CdHgTe<sub>2</sub> (space group P4/mmm, no. 123)
functional: LDA
near-Fermi-level density of states (DOS, window half-width ≈ 0.2 eV): 0.470 states/eV per atom

In<sub>2</sub>PCl (space group Pmn2<sub>1</sub>, no. 31)
functional: GGA-PBE
average volume per atom: 26 Å^3/atom

VCo2Si (space group Fm-3m)
functional: r²SCAN
remark: doubtful: it includes the strain energy of another functional's geometry
formation energy from the elements: -0.5 eV/atom

μ-phase Ta<sub>7</sub>Fe<sub>6</sub>
functional: PET-OMat-S (machine-learned potential)
average volume per atom: 15 Å^3/atom

TiTaVSi6 (space group P2)
functional: GGA-PBE
near-Fermi-level density of states (DOS, window half-width ≈ 0.2 eV): 0.299 states/eV per atom

Pb<sub>2</sub>ZrSnO<sub>6</sub> (space group Cm, no. 8), +2.4% biaxial strain in the (001) plane, other dimensions held
functional: HSE06@PBE
calculated smallest direct gap: 3.593 eV

K<sub>6</sub>ZnS<sub>4</sub> (space group P6<sub>3</sub>mc, no. 186), -1.5% uniaxial strain along [11-20]
functional: MACE-MPA-0 (machine-learned potential)
E(ε) − E(0): 0.595 meV atom⁻¹
tension-positive uniaxial stress: -0.413 GPa

cubic perovskite lead metastannate
functional: optB88-vdW
calculated smallest direct gap: 1.769 eV
experiment: PbSnO3 (Fd-3m): band gap = 2.8 eV (powder, UV-vis diffuse reflectance)

Hg4Se3Te (space group Cm)
functional: PET-MAD-S 1.6 (machine-learned potential)
average volume per atom: 31 Å^3/atom

fcc copper
functional: SevenNet-l3i5 (machine-learned potential)
isotropic shear modulus μ (Hill approximation): 40.25 GPa
Hill-averaged Young's modulus: 111.1 GPa
elastic stiffness constant C<sub>11</sub>: 182.5 GPa
elastic stiffness constant C<sub>12</sub>: 141.7 GPa
elastic stiffness constant C<sub>44</sub>: 63.25 GPa
Poisson's ratio from the Hill-averaged bulk and shear moduli: 0.381
experiment: shear modulus = 45.5 GPa (polycrystal, 291 K, worked, oscillation method), Young's modulus = 120 GPa (293 K, soft), C11 = 170 GPa (single crystal, 300 K, ultrasonic pulse-echo), C12 = 121.4 GPa (single crystal, 300 K), C44 = 75 GPa (cubic, single crystal, 298 K), Poisson's ratio = 0.34 (fcc, 293 K)

ScGaN<sub>2</sub> (space group R-3m, no. 166), +1.5% uniaxial strain along [0001]
functional: GGA-PBE
average volume per atom: 11 Å^3/atom

titanium orthosilicate (space group P2, no. 3), -1.2% uniaxial strain along [010]
functional: r²SCAN
a-axis lattice constant: 5.253 Å
unit-cell edge length b: 9.342 Å
unit cell dimension c: 5.910 Å
ρ<sub>calc</sub>: 2.404 g/cm3
mean nearest-neighbour distance: 1.683 Å
smallest first-neighbour distance of oxygen: 1.615 Å